BaBe3O4 [P-62c], neutral O vacancy, O-rich by r2SCAN meta-GGA => defect formation enthalpy ΔHf 7.19 eV
LiNb2O5 [Cmcm, no. 63] by HSE06 hybrid DFT => mean atomic volume 12.5 Å³/atom
Zr4Ni3Ir [Pmm2, no. 25], Vac_{Ni}×, Ni-rich limit by r2SCAN meta-GGA => defect formation enthalpy ΔHf 1.64 eV
ZrCuSiAs-type LaMnAsO [P4/nmm, no. 129] by r2SCAN meta-GGA => mean atomic volume 19.2 Å³/atom
Mn3Co4Si [I4/mmm, no. 139] by r2SCAN meta-GGA => root-mean-square band velocity at EF 2.47 10⁵ m/s, plasma energy along the a direction 2.77 eV, ωp (E ∥ b) 2.77 eV, unscreened plasma frequency along c 2.94 eV
ScNbN2 [Pnma] by r2SCAN meta-GGA => mass per unit volume 6.07 g/cm3, decomposition energy ΔEd (compound minus competing phases) 249 meV atom⁻¹, cohesive energy per atom 6.62 eV per atom, DOS at EF 0.11 per eV per atom
Re7B3 [P6_3mc, no. 186] by r2SCAN meta-GGA => total magnetic moment per atom 0.00 μB/atom
Zn2GaO2N [Cmc2_1, no. 36], Cu_{i} by r²SCAN, against HSE06's band edges => deepest defect transition level, from the nearer of the VBM and CBM 0.55 eV
Li2Mg3Si2 [R3m, no. 160] by HSE06 hybrid DFT => calculated direct gap Eg^dir 1.15 eV
TiP2 (titanium diphosphide) [Pnma, no. 62] by r²SCAN+rVV10 => total magnetic moment per atom 0.00 μB/atom
YSi2 (yttrium disilicide) [I4/mmm, no. 139] by r2SCAN meta-GGA => shear modulus of elasticity 36 GPa, modulus of elasticity in tension 94 GPa
HfCuSi2 [P4/nmm, no. 129], (112) surface plane by r2SCAN meta-GGA => workfunction 4.47 eV
FeIr5 [Cmmm, no. 65], (131) surface plane by r2SCAN meta-GGA => workfunction 5.34 eV
YFe2Al [Pmma, no. 51] by r2SCAN meta-GGA => minimum swap energy ΔE_swap over pairs of unlike atoms 0.84 eV
alpha-moly disilicide [I4/mmm, no. 139], (001) surface plane by RPBE (remark: on (001), next to Mo and Si, at a higher saddle than the lowest, with the bond at 1.21 Å) => RPBE transition-state energy for N2 dissociation 1.33 eV
Mn3C2 [R-3c], interstitial C by r2SCAN meta-GGA => Eb of one added C atom -1.76 eV, partial atomic volume of a single added C atom 3.4 Å³, change in the cell's net magnetic moment due to a single carbon interstitial -0.89 μ_B
Li3AgSn [R3m, no. 160] by r²SCAN+rVV10 => bulk modulus K 41 GPa
Ti5Cu [Cmmm, no. 65], (010) surface plane by r2SCAN meta-GGA (remark: on the TiCu side of (010), C next to Ti, H to Cu and Ti) => dissociation barrier of adsorbed CH4 (r2SCAN) 0.78 eV, DFT-r2SCAN reaction barrier for CH4 dissociation starting from the free molecule and clean surface 0.599 eV, final-state energy for CH4 dissociation onto adjacent sites (r2SCAN) -0.33 eV, ETS for CH4 dissociation in r2SCAN 0.60 eV
V2Ru3Si [P-3m1, no. 164], Va_{V}× by r2SCAN meta-GGA => net magnetic moment of the vacancy supercell relative to the pristine supercell 1.4 μ_B
Ba2SrWO6 [C2/m, no. 12], (110) surface plane by r2SCAN meta-GGA (remark: on (110), next to Ba, O and Sr) => dissociation barrier of adsorbed H2 (r2SCAN) 0.10 eV, final-state energy for H2 dissociation onto adjacent sites (r2SCAN) -0.52 eV, ETS for H2 dissociation in r2SCAN -0.09 eV
Li2GeO3 [Cmc21], start: r²SCAN by G0W0@r²SCAN => smallest direct quasiparticle gap from G0W0 on top of r2SCAN 7.12 eV, direct QP gap minus fundamental QP gap (G_0W_0 from r2SCAN) 0.03 eV; vs expt.: optical gap 6.0 eV
HgZn2Te3 [Imm2] by r²SCAN+rVV10 => mean atomic volume 30.1 Å³/atom
ErMo6S8 [R-3] by r2SCAN meta-GGA => mean atomic volume 18.1 Å³/atom
TmAgTe2 [P-421m], neutral Te vacancy by r²SCAN+rVV10 (remark: 4f moments left out) => net magnetic moment of the vacancy supercell relative to the pristine supercell 0.00 μ_B
TaW [Cmmm, no. 65] by revTPSS => formation enthalpy -0.06 eV per atom
pseudobrookite-type trititanium pentaoxide by r2SCAN meta-GGA => mass per unit volume 4.02 g/cm3, decomposition energy ΔEd (compound minus competing phases) 4 meV atom⁻¹, cohesive energy per atom 6.75 eV per atom, DOS at EF 0.33 per eV per atom; vs expt.: Ti3O5 (monoclinic, C2/m): density 4.24 g/cm³ (theoretical density), cohesive energy 6.5978 eV per atom (0 K)
Ga2S5 [C2/m, no. 12] by HSE06 hybrid DFT => calculated E_gap 2.13 eV
Sc2NiSi [Fm-3m, no. 225], (331) surface plane, NM calculation by r²SCAN+rVV10 => surface energy σ 1.48 J m-2
Mn3Ga9Ge [P6_3/mmc, no. 194] by r2SCAN meta-GGA => formation enthalpy -0.03 eV per atom
Sc6SiS5 [C2/m] by r²SCAN+rVV10 => mass per unit volume 3.51 g/cm3, decomposition energy ΔEd (compound minus competing phases) 3 meV atom⁻¹, cohesive energy per atom 5.73 eV per atom, DOS at EF 0.41 per eV per atom
Sc2GeTe4 [R-3m, no. 166] by HSE06 hybrid DFT => calculated direct gap Eg^dir 1.44 eV, calculated SOC-corrected band gap 0.96 eV
Ca6Co3RhO12 [R-3, no. 148] by r²SCAN+U => total magnetic moment per atom 0.18 μB/atom